DFT results

| crystal | space group | method | calculated band-gap energy [eV] | observed |
|---|---|---|---|---|
| Ca2AlNbO6 | Fm-3m | HSE06 | 4.53 | - |
| Sc2SrBa2O6 | I4/mmm, no. 139 | HSE06 | 4.03 | - |
| Mg3SeS2 | P-3m1, no. 164 | HSEsol | 2.92 | - |
| InBi3Te6 | R3m, no. 160 | r2SCANh | 0.83 | - |
| PtRh24Co23As24 | Pm, no. 6 | r2SCAN | 0.00 | - |
| AgC6O2N2H5S | P21/c, no. 14 | DD-RSH-CAM with spin-orbit coupling | 5.04 | - |
| Ag18RuN6Se5O18 | P3 | r2SCAN | 0.60 | - |
| ordered ZnTe0.8S0.2 | Imm2, no. 44 | HSE06 | 1.96 | - |
| SnPtO4 | I41md, no. 109 | HSE06 | 2.68 | - |
| Nb3C | Pmmn, no. 59 | r2SCAN | 0.00 | - |
| FeBiBa2S5 | Pnma, no. 62 | r2SCAN+rVV10 | 1.31 | band gap = 1.28 eV (orthorhombic Pnma, powder, UV-vis-NIR absorption) |
| SnMgLi2S4 | I-4, no. 82 | HSE06 | 3.67 | - |
| Al5Sr | P6/mmm, no. 191 | r2SCAN | 0.00 | - |
| Zr8ZnPb7O24 | P1, no. 1 | B3LYP | 4.68 | - |
| AlCsO2 | Fd-3m, no. 227 | HSE06 | 6.22 | - |
| HgCd2Se3 | Cc | G0W0 with spin-orbit coupling | 0.78 | - |